WMoSb₂ (P6̄m2, hexagonal) was studied in PET-OMat-S (machine-learned potential), where its elastic constant C44 equals 125.1 GPa, its Poisson's ratio (Hill average) equals 0.283, its longitudinal speed of sound in a polycrystal equals 4.747 km/s, its transverse speed of sound in a polycrystal equals 2.610 km/s and its elastic Debye temperature equals 318.5 K.
Within DFT-PBEsol, YSi₂TaO₈ (I4̄, tetragonal) is found to have a bulk modulus of 233 GPa.
Within DFT-PBEsol, a vanadium-on-germanium substitution in ZnGeN₂ (R3m, rhombohedral) (on 1 of 7 sublattice sites) is found to have a lattice constant a of 3.192 Å, a lattice constant c of 15.65 Å, a mean distance from the doped site to its 4 nearest neighbours of 1.919 Å and a change in volume per atom of -0.133 %.
Within rev-vdW-DF2, PdNiGe₂(010) (P2₁/m, monoclinic) (7.0 Å slab) is found to have a work function of 4.69 eV.
A Ge_In center (site 2 of 3) in In₃GaSe₃S (P3m1, trigonal) (on 1 of 12 sublattice sites) was studied in DFT (LDA) (remark: doubtful: the moment doesn't fit the electron count, so bands are partly filled on this k-mesh), where its net spin moment of the cell equals 0.554 μB and its largest spin moment on one atom equals 0.123 μB.
Within PBE0@PBE, Sr₂MgB₂O₆(100) (C2/m, monoclinic) (3.9 Å slab) is found to have a calculated band gap of 4.89 eV. Experiment gives bulk Sr2MgB2O6 (C2/m) an optical gap of 7.21 eV (single crystal, UV cut-off edge in transmission).
half-Heusler DyNiSb was studied in LDA+U, where its volume equals 19.9 Å³/atom. Experimentally, it has a volume of 20.92 Å³/atom (diffraction).
A sheet of Pb2SeS was studied in DFT-PBEsol (remark: doubtful: the cell and its end members may not have kept one structure), where its energy of mixing from PbSe and PbS as such sheets equals 9.753 meV/atom.
Cd₂SSe(112̄0) (P3m1, trigonal) (6.3 Å slab) was studied in PET-MAD-S 1.6 (machine-learned potential), where its surface energy equals 0.40 J/m2.
Al₃NPAs(010) (Imm2, orthorhombic) (7.4 Å slab) was studied in HSE06@PBE, where its calculated smallest direct gap equals 1.520 eV.
Within PBE0, Pb₃ZrTi₂O₉ (P4mm, tetragonal) is found to have a calculated widest gap near the Fermi level of 3.911 eV and a calculated gap between filled and empty levels of 3.911 eV.
Within PET-OMat-S (machine-learned potential), W₄CrMoN₆ (P1, triclinic) is found to have a shear modulus (Hill average) of 134.0 GPa, a Young's modulus (Hill average) of 356.1 GPa, a highest zone-centre vibration of the computed cell of 622.6 cm⁻¹, an energy of mixing from W2MoN3 and W2CrN3 in the Cm structure of -2.776 meV/atom, a Poisson's ratio (Hill average) of 0.329 and a longitudinal speed of sound in a polycrystal of 6.277 km/s.
TaMoN(100) (P4/nmm, tetragonal) (6.2 Å slab) was studied in SevenNet-0 (machine-learned potential), where its surface energy equals 2.45 J/m2.
PtAuSn₈(100) (C222, orthorhombic) (9.7 Å slab) was studied in WC, where its calculated band gap equals 0.00 eV.
Within DFT-PBEsol, a Zn_Al center (site 2 of 2) in InAlN₂ (P3m1, trigonal) (on 1 of 8 sublattice sites) is found to have a calculated widest gap near the Fermi level of 0.827 eV and a calculated gap between filled and empty levels of 0.000 eV. Experiment gives Al0.5In0.5N (alloy, wurtzite, P63mc) an optical gap of 2.56 eV (film, sputtered on sapphire, degenerate n-type 10^20-10^21 cm-3, Burstein-Moss shifted).
Ge₃SSeTe(112̄0) (P3m1, trigonal) (4.0 Å slab) was studied in DFT-HSE06, where its calculated smallest direct gap equals 1.564 eV.
Within DFT-PBE, MgPbHfTiO₆ (R3m, rhombohedral) is found to have a density of 6.891 g/cm³, a mean distance to the nearest neighbour of 2.010 Å, a lattice constant a of 5.650 Å, a lattice constant c of 14.48 Å and a mean distance from Mg to its 3 nearest neighbours of 2.050 Å.
A neutral V_Ag center in AgTa₂Sb₃ (P4̄m2, tetragonal) (supercell size: 24 atoms, reference: pure elements) was studied in PET-OMat-S (machine-learned potential), where its formation energy equals 0.14 eV.
Within PET-OMat-S (machine-learned potential), Co₃Ni₂Si₁₀ (C2/m, monoclinic) is found to have a formation energy of -0.44 eV/atom.
Within DFT-PBEsol, a neutral Hᵢ center in SnSi₂Ge₃ (Cm, monoclinic) (supercell size: 36 atoms, reference: pure elements) (remark: doubtful) is found to have a formation energy of 1.36 eV.
Within MACE-MPA-0+D3(BJ) (machine-learned potential), an isolated sheet of MnBi₂Se₂Te₂ (R3m, rhombohedral) (1 layer thick) is found to have a cleavage energy of 0.49 J/m2.
Within DFT-r2SCAN, WMoSO₃ (Amm2, orthorhombic) (remark: doubtful: the cell and its end members may not have kept one structure) is found to have an energy of mixing from WMoO4 and WMoS4 in the Cmmm structure of 159.2 meV/atom.
Within HSE06@PBE, 2H-SiC(101̄0) (13.3 Å layer with hydrogen surface passivation) is found to have a calculated smallest direct gap of 3.969 eV. When bulk SiC (3C, F-43m) is measured, the smallest direct gap is 6.0 eV (298 K).
Ni₂PtPd₃Si₃ (Amm2, orthorhombic) was studied in DFT-PBE, where its formation energy equals -0.53 eV/atom.
Within LAK, In₂AlP₃ (Imm2, orthorhombic) is found to have a calculated smallest direct gap of 2.425 eV.
The (11-20) surface of MgSiN2 (R3m) (7.7 Å film) was studied in HSE06@PBE, where its calculated band gap equals 2.83 eV. Experiment gives bulk MgSiN2 (wurtzite-type superstructure, orthorhombic, Pna21) a band gap of 5.6 eV (powder, X-ray absorption and emission spectroscopy).
Within DFT-PBEsol, a neutral N vacancy (site 2 of 8) in Si3Ge3N8 (Pm) (28-atom cell, from the pure elements) is found to have a formation energy of 4.41 eV.
Within optB88-vdW, a neutral V_In center in InGaP₂ (P3m1, trigonal) (supercell size: 36 atoms, reference: pure elements) is found to have a formation energy of 3.47 eV.
A neutral V_Al center (6-fold site) in theta-Al₂O₃ (cell size N_atoms = 30) was studied in DFT-PBE, where its net spin moment of the cell equals 3 μB and its largest spin moment on one atom equals 0.424 μB.
CuSrH₃ (Pm3̄m, cubic) was studied in DFT-PBEsol, where its lattice constant a equals 3.706 Å.
Within PBE+D3(BJ), ZrTe₂ (P3̄m1, trigonal) (biaxially strained by -0.75% in the (0001) plane) is found to have a density of states within about 0.4 eV of the Fermi level of 0.354 states/eV per atom.
Within DFT-PBE, NaLiTa2O6 (R3) is found to have a density of 6.936 g/cm³, a mean distance to the nearest neighbour of 2.003 Å, a lattice constant a of 5.398 Å, a lattice constant c of 13.88 Å, a mean distance from Li to its 6 nearest neighbours of 2.247 Å and a mean distance from Na to its 6 nearest neighbours of 2.455 Å.